DFT results

## ScAuO2 [R-3m]
HSE results
calculated minimum vertical gap between the valence and conduction bands: 2.95 eV

## Nb2LiO5 [P1]
r2SCANh results
calculated minimum vertical gap between the valence and conduction bands: 1.33 eV
calculated band gap with SOC: 1.14 eV
crystallographic density D_x: 5.02 g cm⁻³
energy above the convex hull of competing phases: 48 meV per atom

## K2CuNbSe4 [Fddd]
r²SCAN results
calculated minimum vertical gap between the valence and conduction bands: 2.05 eV

## AlZnAsSe [Cc]
HSE results
calculated minimum vertical gap between the valence and conduction bands: 2.54 eV

## CrTa2O6 [P42/mnm]
HSE results
calculated minimum vertical gap between the valence and conduction bands: 1.19 eV

## ZnAl2GeN4 [Pmn21]
HSE results
calculated minimum vertical gap between the valence and conduction bands: 4.44 eV
calculated band gap with SOC: 4.44 eV
crystallographic density D_x: 4.74 g cm⁻³
energy above the convex hull of competing phases: -2 meV per atom

## PbLi2GeO4 [I-42m]
HSE results
calculated minimum vertical gap between the valence and conduction bands: 4.35 eV

## CuPt-ordered InGaP2 [R3m]
HSE results
calculated minimum vertical gap between the valence and conduction bands: 1.48 eV
calculated band gap with SOC: 1.45 eV
crystallographic density D_x: 4.45 g cm⁻³
energy above the convex hull of competing phases: 40 meV per atom
measured: band gap 1.85 eV (CuPt-ordered, 298 K, ordered alloy, smallest gap observed)

## LiYSiO4 [P21/c]
HSE results
calculated minimum vertical gap between the valence and conduction bands: 6.99 eV
crystallographic density D_x: 3.77 g cm⁻³
energy above the convex hull of competing phases: -8 meV per atom

## VCdAgO4 [Pnma]
HSE results
calculated minimum vertical gap between the valence and conduction bands: 3.64 eV
calculated band gap with SOC: 3.51 eV

## ZnCu2SiS4 [Pmn21]
r2SCANh results
calculated minimum vertical gap between the valence and conduction bands: 2.53 eV
crystallographic density D_x: 4.03 g cm⁻³
energy above the convex hull of competing phases: -22 meV per atom
measured: smallest direct gap 3.32 eV (wurtz-stannite, 300 K), density 3.94 g/cm³ (orthorhombic wurtz-stannite, observed)

## CrMg2O4 [Fd-3m]
r2SCAN+U results
calculated minimum vertical gap between the valence and conduction bands: 1.88 eV

## β-Ga2O3 [C2/m]
HSE results
calculated minimum vertical gap between the valence and conduction bands: 4.20 eV
measured: smallest direct gap 4.9 eV (β, ARPES)

## HgBaO2 [R-3m]
HSE results
calculated minimum vertical gap between the valence and conduction bands: 4.01 eV

## AlCuTeSe [Cc]
HSE results
calculated minimum vertical gap between the valence and conduction bands: 2.18 eV
crystallographic density D_x: 5.00 g cm⁻³
energy above the convex hull of competing phases: 16 meV per atom

## Ge3As2P [C2/m]
HSE results
calculated minimum vertical gap between the valence and conduction bands: 1.11 eV

## orthorhombic Sr2Si [Pnma]
HSE results
calculated minimum vertical gap between the valence and conduction bands: 0.82 eV
crystallographic density D_x: 3.37 g cm⁻³
energy above the convex hull of competing phases: -28 meV per atom

## zinc-blende ZnSe [F-43m]
HSE results
calculated minimum vertical gap between the valence and conduction bands: 2.42 eV
measured: band gap 2.67 eV (cubic, 300 K)

## SnMg2GeN4 [I-42m]
HSE results
calculated minimum vertical gap between the valence and conduction bands: 2.56 eV

## Ga2MgGeN4 [Pmn21]
r²SCAN results
calculated minimum vertical gap between the valence and conduction bands: 2.80 eV

## Gd2H4S [R-3m]
HSE results
calculated minimum vertical gap between the valence and conduction bands: 2.20 eV

## Nd3NS3 [Pnma]
HSE results
remark: 4f levels left out
calculated minimum vertical gap between the valence and conduction bands: 1.91 eV
calculated band gap with SOC: 1.90 eV

## InGeSe3 [R-3]
HSE results
calculated minimum vertical gap between the valence and conduction bands: 1.91 eV
calculated band gap with SOC: 1.71 eV
crystallographic density D_x: 4.97 g cm⁻³
energy above the convex hull of competing phases: -13 meV per atom

## GaDy3S6 [Cmc21]
HSE results
remark: 4f levels left out
calculated minimum vertical gap between the valence and conduction bands: 3.07 eV
measured: band gap 2.8 eV (powder, optical absorption edge)

## LaNbO6Te [P-1]
HSE results
calculated minimum vertical gap between the valence and conduction bands: 4.98 eV
calculated band gap with SOC: 4.91 eV
crystallographic density D_x: 5.79 g cm⁻³
energy above the convex hull of competing phases: -8 meV per atom

## Aurivillius-phase W2Bi2O9 [Pbcn]
HSE results
calculated minimum vertical gap between the valence and conduction bands: 3.54 eV

## rock-salt-derived NbMg2N3 [C2/m]
HSE results
calculated minimum vertical gap between the valence and conduction bands: 2.23 eV
calculated band gap with SOC: 1.82 eV
crystallographic density D_x: 4.92 g cm⁻³
energy above the convex hull of competing phases: 18 meV per atom

## RuY2NaO6 [P21/c]
HSE results
calculated minimum vertical gap between the valence and conduction bands: 2.91 eV

## RuScCa2O6 [P21/c]
HSE results
calculated minimum vertical gap between the valence and conduction bands: 2.47 eV
calculated band gap with SOC: 2.24 eV

## MgCu2SiSe4 [Pmn21]
HSE results
calculated minimum vertical gap between the valence and conduction bands: 2.11 eV
calculated band gap with SOC: 2.08 eV
crystallographic density D_x: 4.61 g cm⁻³
energy above the convex hull of competing phases: -16 meV per atom
measured: density 4.676 g/cm³ (orthorhombic, single crystal, calculated from X-ray cell)

## Ta7P16O56 [P-1]
HSE results
calculated minimum vertical gap between the valence and conduction bands: 0.16 eV

## Er3B5O12 [Pmna]
HSE results
remark: 4f levels left out
calculated minimum vertical gap between the valence and conduction bands: 7.19 eV
calculated band gap with SOC: 7.09 eV